{"compound": "O6 Pt2 Sn1", "space_group": "C2/m", "system": "sheared by +3% between the [001] and [010] axes", "method": "r²SCAN", "theoretical minimum vertical band gap [eV]": 2.162}
{"compound": "AlIn3Ga4As6Sb2", "space_group": "Pm", "method": "HSE", "theoretical minimum vertical band gap [eV]": 0.278}
{"compound": "C20H10N2", "space_group": "P-1", "system": "at a pressure of 4 GPa", "method": "r2SCAN+rVV10", "theoretical minimum vertical band gap [eV]": 0.718}
{"compound": "Ag2 Bi1 O4 Sb1", "space_group": "C2", "method": "LDA", "remark": "doubtful: it relaxed to a cell whose proportions differ from the given one's by over 8%", "theoretical minimum vertical band gap [eV]": 0.440}
{"compound": "8H-SiC", "space_group": "P63mc", "system": "sheared by +3.6% between the [11-20] and [1-100] axes", "measured": "unstrained SiC (3C, F-43m): smallest direct gap = 6.0 eV (298 K)", "method": "CAM-B3LYP", "theoretical minimum vertical band gap [eV]": 7.047, "median energy of optical excitations [eV]": 12.06}
{"compound": "Cd2 Hg2 Mg1 Se5", "space_group": "I-4m2", "system": "under biaxial strain of +0.8% in the (001) plane", "method": "revM11", "remark": "doubtful: the k-mesh, or the interpolation on it, may be too coarse", "theoretical minimum vertical band gap [eV]": 6.113}
{"compound": "Cd3 Hg1 Se4", "space_group": "R3m", "method": "LDA", "remark": "doubtful: the gap is so narrow that the bands may be crossed or inverted", "theoretical minimum vertical band gap [eV]": 0.081}
{"compound": "Bi2 Ca2 Cs1 Rb1", "space_group": "P4mm", "method": "r2SCAN+D3(BJ)", "theoretical minimum vertical band gap [eV]": 1.555}
{"compound": "LaSiO", "space_group": "R-3m", "method": "r2SCANh", "theoretical minimum vertical band gap [eV]": 1.299}
{"compound": "Mg1 Si1 Sr1", "space_group": "Pnma", "system": "-2% axial strain in the [100] direction", "method": "HSE", "theoretical minimum vertical band gap [eV]": 0.315, "strain energy [meV atom⁻¹]": 3.286, "stress along the uniaxial loading direction (positive for tension) [GPa]": -2.063}
{"compound": "Se1 Sn1", "space_group": "I4/mmm", "system": "fixed PbSe cell", "measured": "unstrained Se1 Sn1 (orthorhombic (GeS-type, Pnma)): smallest direct gap = 1.07 eV (single crystal, 20 K, photoreflectance)", "method": "HSE12", "theoretical minimum vertical band gap [eV]": 1.482, "median energy of optical excitations [eV]": 2.944}
{"compound": "Ge5 Si3", "space_group": "R3m", "system": "under biaxial strain of +3% in the (0001) plane", "method": "evGW0@r2SCAN", "theoretical minimum vertical band gap [eV]": 0.593}
{"compound": "Mg3Hg2STe4", "space_group": "R3m", "system": "+3% uniaxial strain along [1-100], other dimensions held", "method": "HSE", "theoretical minimum vertical band gap [eV]": 1.038, "strain energy [meV atom⁻¹]": 5.669, "stress along the uniaxial loading direction (positive for tension) [GPa]": 1.847}
{"compound": "C6N12O16", "space_group": "P21/c", "system": "at 1 GPa", "method": "HSE06+D3", "theoretical minimum vertical band gap [eV]": 4.132}
{"compound": "Cd2 Pb3 Se5", "space_group": "R-3m", "system": "+1% axial strain in the [11-20] direction", "method": "GGA-PBEsol", "theoretical minimum vertical band gap [eV]": 0.371}
{"compound": "C16H15", "space_group": "P-1", "system": "at a pressure of 1.5 GPa", "method": "rVV10", "theoretical minimum vertical band gap [eV]": 1.170}
{"compound": "Ga1 O3 Sc1", "space_group": "R-3", "system": "fixed ScAlO3 cell", "method": "SCAN", "theoretical minimum vertical band gap [eV]": 5.386}
{"compound": "Al2 As5 In4 N1", "space_group": "P3m1", "system": "at a pressure of 4.5 GPa", "method": "revM06", "theoretical minimum vertical band gap [eV]": 1.364}
{"compound": "Cu2 S4 Sn1 Zn1", "space_group": "Ama2", "method": "HSE", "theoretical minimum vertical band gap [eV]": 1.014}
{"compound": "Al3 Ga1 Mg2 O8", "space_group": "R3m", "system": "under biaxial strain of -1.2% in the (10-10) plane", "method": "evGW0@r2SCAN", "theoretical minimum vertical band gap [eV]": 7.047}
{"compound": "Al3 As2 In3 P4", "space_group": "P3m1", "system": "under biaxial strain of +3% in the (0001) plane", "method": "rSCAN", "theoretical minimum vertical band gap [eV]": 1.310}
{"compound": "Cl3 Co1", "space_group": "C2/m", "method": "DD-RSH-CAM", "theoretical minimum vertical band gap [eV]": 4.415, "median energy of optical excitations [eV]": 8.350}
{"compound": "Br2 K1 Tl1", "space_group": "R-3m", "system": "fixed KTlI2 cell", "method": "MS2", "theoretical minimum vertical band gap [eV]": 3.652}
{"compound": "Cs2H2SSe", "space_group": "P-1", "method": "HSE", "theoretical minimum vertical band gap [eV]": 3.906, "median energy of optical excitations [eV]": 8.878}